## Sb<sub>2</sub>Se<sub>2</sub>Te [R3m], -1% uniaxial deformation along [0001]
optB86b-vdW results
average volume per atom: 28.6 Å3/atom
expt.: unstrained Sb2Se2Te (R3m): volume = 28.79 Å³/atom (diffraction)